Al₅P₂As₃ in No. 8 by PET-OMat-S (machine-learned potential) (remark: without LO-TO splitting) -> highest Γ-point phonon frequency 417 cm⁻¹
LiInTa2N4 in I-4m2 by PBEsol -> cell volume per atom 10.5 A^3/atom
SrPrMn₂O₆ in No. 31 by PBE+U -> formation enthalpy -2.73 eV per atom
HfVCN in No. 160 by PBEsol -> cell volume per atom 10.2 A^3/atom
VNbC₂ in No. 166 by PBE -> unit-cell parameter a 3.075 Å, unit-cell parameter c 14.89 Å, density ρ 6.859 g/cm^3, average nearest-neighbor distance 2.146 Å
aluminum phosphide (AlP) in No. 186, on the lattice of AlAs by PBEsol -> lowest zone-centre optic mode frequency (negative when imaginary) 113.7 cm⁻¹, ⟨ε_∞⟩ 8.644; vs expt.: unstrained AlP (F-43m): electronic permittivity 7.54
InGaSb₂ in No. 156 by revTPSS -> cell volume per atom 31.8 A^3/atom
AlB2-type yttrium diboride in No. 191 by LDA -> near-Fermi-level density of states (DOS, window half-width ≈ 0.2 eV) 0.331 states/eV per atom, mean magnitude of the group velocity on the Fermi surface 5.979 10⁵ m/s
Mn₂CoNiGe₂ in No. 187 by PET-OMat-S (machine-learned potential) -> cell volume per atom 12.4 A^3/atom
Mg₃CuZn₂O₆ in No. 156 by PBEsol (remark: doubtful) -> near-Fermi-level density of states (DOS, window half-width ≈ 0.4 eV) 0.236 states/eV per atom, electron spin polarization in an energy window around E_F -34.65 %
ZrNb₄VN₆ in No. 156, on the lattice of RuNb4VN6 by r2SCAN -> calculated VBM–CBM gap 0.00 eV
Cd₇SSe₃Te₃ in No. 8 by PET-OMat-S (machine-learned potential) (remark: without LO-TO splitting) -> highest Γ-point phonon frequency 193 cm⁻¹